DFT results

tetragonal barium lead oxide by MACE-MPA-0 (machine-learned potential) -> ΔE_f -1.85 eV/atom
zinc tin trioxide (ZnSnO₃) (space group C2/m) by GGA-PBE -> bulk modulus 114 GPa
In2SeS (space group P3m1) by HSE06@PBE -> calculated direct band gap 1.145 eV
NbSF₂ (space group P4/mmm), neutral interstitial S, 32-atom supercell by GGA-PBE -> greatest distance moved by any host atom 0.690 angstrom
indium(II) sulfide (InS) (space group P6₃/mmc), 2D sheet, thickness of 4 layers by PBE+D3(BJ) -> cleavage energy E_cl 0.30 J/m^2
WMoS₄ (space group C2/m), 2D sheet, thickness of 2 layers by HSE -> calculated direct band gap 2.255 eV; vs observed: bulk Mo0.5W0.5S2 (alloy, 2H, P63/mmc): smallest direct gap 1.94 eV (80 K, reflectance spectroscopy)
Ru2Ni2SiGe (space group P3m1) by GGA-PBE -> average DOS within approximately ±0.2 eV of the Fermi level 0.726 states/eV per atom
argentous fluoride (AgF) (space group I4/mmm) by DFT-LDA -> average DOS within approximately ±0.4 eV of the Fermi level 0.198 states/eV per atom
Ga₂AlNAs₂ (space group Imm2), (1 0 0)-oriented surface, film 7.4 angstroms in thickness by GGA-PBEsol (remark: doubtful: the k-points may have missed a band edge, or a crossing of bands) -> VBM depth below vacuum 4.73 eV
ruthenium diboride (RuB₂) (space group Pmmn) by r²SCAN -> a 2.871 angstrom, unit cell dimension b 4.645 angstrom, length of lattice vector c 4.040 angstrom, calculated density 7.563 g/cm^3, ⟨d_NN⟩ 1.932 angstrom, smallest interatomic separation 1.820 angstrom; vs observed: a = 4.646, b = 2.866, c = 4.046 Å (orthorhombic, powder XRD, on the paper's own axes), density 7.567 g/cm³ (X-ray)
InGaPAs (space group R3m), neutral Ga vacancy defect, 28-atom supercell, elemental reference states by SevenNet-0+D3(BJ) (machine-learned potential) -> formation energy 2.22 eV
tungstia (WO₃) (space group Pmmn), Ta replacing W, -1% (100) epitaxial strain, dopant fraction 1/8 by DFT-LDA -> calculated largest gap near E_F 0.726 eV, calculated HOMO-LUMO energy gap ΔE_HL 0.000 eV; vs observed: undoped WO3 (P21/c): band gap 2.7 eV
AgLiS (space group Cmcm), (100) surface, 9.0 Å film by GGA-PBE -> VBM depth below vacuum 5.10 eV
CsVF4 (space group P-62m) by GGA-PBE -> average DOS within approximately ±0.4 eV of the Fermi level 0.477 states/eV per atom, degree of spin polarisation around E_F 100 %, maximum spin magnetic moment on a single atom 1.831 Bohr magnetons
CdGeI₄ (space group Pm), 2D sheet, thickness of 2 layers by MACE-MPA-0+D3(BJ) (machine-learned potential) -> cleavage energy E_cl 0.21 J/m^2
Nb2AsP (space group Imm2), (100) surface, 5.1 Å film by GGA-PBE -> ⟨d_NN⟩ 2.492 angstrom, distance between the top and bottom atomic planes of the slab 3.669 angstrom, smallest interatomic separation 2.372 angstrom